| formula | space group | case | measured | functional | remark | result |
|---|---|---|---|---|---|---|
| SbI3 (antimony triiodide) | No. 12 | - | - | r²SCAN+rVV10 | - | minimum optical phonon frequency at q = 0 22 cm^-1; ω_max(Γ) with LO–TO splitting 197 cm^-1; mean infrared-active phonon frequency 44 cm^-1 |
| NaB3O5 (sodium triborate) | No. 62 | - | (Na2O)0.25(B2O3)0.75 (alloy, amorphous): density 2.266 g/cm³ (annealed glass, batch composition, Archimedes in kerosene) | r²SCAN+rVV10 | - | calculated density 2.12 g/cm^3; cohesive energy 6.36 eV per atom |
| Pb(SCN)2 | P-4m2 | - | Pb(SCN)2 (C2/c): volume 18.62 Å³/atom (diffraction) | r2SCAN meta-GGA | - | volume per atom 20.4 Å^3/atom |
| KAg2P | No. 139 | - | - | HSE06 hybrid DFT | - | computed band gap 0.78 eV |
| Rb3SnSbH2 | R3m | - | - | r²SCAN+rVV10 | - | formation enthalpy -0.33 eV per atom |
| Sr3Pd2O5 | No. 71 | - | - | r²SCAN+rVV10 | - | volume per atom 14.5 Å^3/atom |
| TbBiNb2O8 | No. 5 | - | - | r²SCAN, of the electrons alone, at long wavelengths | - | RI 2.298; optical anisotropy Δn 0.168 |
| RbCaF3 | I4/mcm | - | RbCaF3 (cubic perovskite, Pm-3m): density 3.429 g/cm³ (298 K, X-ray density); RbCaF3 (perovskite, Pm-3m): band gap 10.8 eV (impurity luminescence excitation spectrum) | HSE06 hybrid DFT | - | computed direct band gap 8.67 eV; calculated density 3.40 g/cm^3; energy relative to competing phases -11 meV atom⁻¹ |
| PrScCl6 | No. 174 | - | - | r²SCAN+rVV10 | 4f levels left out | computed direct band gap 3.39 eV |
| ordered Hf0.75Ti0.25O2 | No. 121 | - | - | r2SCAN meta-GGA | - | formation enthalpy -3.65 eV per atom |
| NaH (sodium hydride) | No. 194 | temperature: 600, bands: hse06, doping: 20 | - | r²SCAN's bands fitted to HSE06's (with spin-orbit coupling) | - | signed HSE06+SOC energy gap of the underlying bands (negative = overlap) 4.25 eV |
| Mg2RhIr | Imm2 | - | - | DFT (PBE) | - | formation enthalpy -0.28 eV per atom |